Computed values

corundum-type Ga2O3 was studied in PBEsol (remark: without LO-TO splitting), where its highest zone-center phonon frequency equals 669 cm⁻¹. Measurements on Ga2O3 (corundum, R-3c) find a highest zone-centre phonon of 686.7 cm⁻¹ (film, Raman scattering). Within MACE-MPA-0 (machine-learned potential), LiSrIn3P4 [P-43m] (remark: without LO-TO splitting) is found to have a highest zone-center phonon frequency of 321 cm⁻¹. Within PBE, ordered Ga0.5In0.5N [R-3m] (remark: without LO-TO splitting) is found to have a highest zone-center phonon frequency of 539 cm⁻¹. Within PET-OMat-S (machine-learned potential), PbRh [P63/mmc] (fixed RhSn cell) (remark: without LO-TO splitting) is found to have a highest zone-center phonon frequency of 200 cm⁻¹.